ScAgO3 (P63cm, hexagonal), P = 2 GPa by PBE → a-axis length 6.164 Å, lattice constant c 11.34 Å, density ρ 5.362 g cm⁻³, avg. NN distance r_NN 2.055 Å, shortest Sc–neighbor distance in the first coordination shell 2.089 Å, longest Sc–X distance (X = first-shell neighbor) 2.386 Å
SVO4F (Pnma, orthorhombic) by PBE+U → magnetic moment 0.29 μB per atom
ordered BaHf0.5Zr0.5O3 (P4/mmm, tetragonal), uniaxial strain ε = -1.5% along [110] by TPSS → calculated E_g^dir 3.581 eV
FePtSi4 (R-3m, rhombohedral) by PET-OMat-S (machine-learned potential) → Hill shear modulus 46.10 GPa, Hill-averaged Young's modulus 125.7 GPa, elastic stiffness coefficient c11 203.3 GPa, elastic stiffness coefficient c12 121.4 GPa, elastic stiffness coefficient c13 122.8 GPa, elastic stiffness coefficient c33 239.7 GPa
ordered CaZr0.5Ti0.5O3 (P4/mmm, tetragonal) by SevenNet-l3i5 (machine-learned potential) → Hill shear modulus 86.85 GPa, Hill-averaged Young's modulus 222.0 GPa, elastic stiffness coefficient c11 278.3 GPa, elastic stiffness coefficient c12 138.2 GPa, elastic stiffness coefficient c13 85.25 GPa, elastic stiffness coefficient c33 326.1 GPa
ordered Sn0.75Ge0.25S0.5Se1.5 (P-3m1, trigonal), -0.8% equibiaxial strain in (0001) by LDA → E_strained − E_unstrained 1.120 meV/atom, average in-plane stress (tensile positive) -1.040 GPa
Ti3C2Ta (P63/mmc, hexagonal) by PET-OMat-S (machine-learned potential) → V/N 13.0 Å3/atom
zinc-blende GaP (F-43m) by PBE0 → calculated E_g^dir 3.355 eV; vs measured: smallest direct gap 2.8 eV (zincblende, 0 K)
Al3PAs2 (I-4m2, tetragonal) by revPBE+D3(BJ) (remark: doubtful: it includes the strain energy of another functional's geometry) → formation energy -0.40 eV per atom
CoNi3 (R-3m, rhombohedral) by PBEsol → formation energy 0.00 eV per atom
CoV2O4 (I41/amd) by r2SCAN → maximum atom-resolved spin moment 2.610 μ_B; vs measured: CoV2O4 (cubic spinel, Fd-3m): ordered moment 2.89 μB (for Co, 5 K, neutron powder diffraction)
Ti4PtSi3 (Pm, monoclinic), uniaxial strain ε = -3% along [001] by PBE → V/N 15.5 Å3/atom
Hg6S3Se2Te (P3m1) by Stillinger-Weber (force field) → lowest optical phonon frequency at Γ (imaginary shown as negative) 22.38 1/cm
VS2 (P-3m1, trigonal), lattice fixed to that of HfS2 by PBEsol → mean density of states in a window of roughly ±0.2 eV centred on E_F 0.904 states/eV per atom, Fermi-surface average of v_F 1.412 10⁵ m/s, spin polarisation near the Fermi level 89.48 %, maximum atom-resolved spin moment 1.146 μ_B
MgInAlO4 (Imma, orthorhombic) by PBEsol → a-axis length 5.926 Å, unit cell dimension b 6.129 Å, lattice constant c 8.615 Å, density ρ 4.885 g cm⁻³, avg. NN distance r_NN 1.977 Å, shortest Al–neighbor distance in the first coordination shell 1.918 Å
ordered Al0.8In0.2N (R-3m, rhombohedral) by MACE-MPA-0 (machine-learned potential) → lowest optical phonon frequency at Γ (imaginary shown as negative) 109.7 1/cm